Simulation summary

revPBE+D3(BJ) gives monoclinic InGaAlN₃ in P2₁, monoclinic (remark: doubtful: it includes the strain energy of another functional's geometry) a ΔEf of -0.76 eV per atom.
PET-MAD-S 1.6 (machine-learned potential) gives trigonal Pt₃Se₄Te₂ in P3m1, trigonal (remark: doubtful: it includes the strain energy of another functional's geometry) a ΔEf of -0.41 eV per atom.
PBE+D4 predicts that cubic CuSe in F-43m, cubic has a ΔEf of -0.07 eV per atom. When CuSe (P63/mmc) is measured, the formation enthalpy is -41 kJ/mol (298 K, thermochemical tables).
PET-OMAD-S (machine-learned potential) gives monoclinic ordered Cd₀.₂₅Mg₀.₂₅Zn₀.₅Te in Pm, monoclinic a ΔEf of -0.48 eV per atom.